sodium peroxide (Na2O2) in P-62m by optB86b-vdW => atomic volume 12 Å³/atom; vs measured: volume 12.40 Å³/atom (diffraction)
mullite-type BiMn2O5 by revPBE, Reuss's bound, as under hydrostatic pressure => bulk modulus B 109 GPa; vs measured: bulk modulus 138 GPa (synchrotron powder XRD in diamond anvil cell)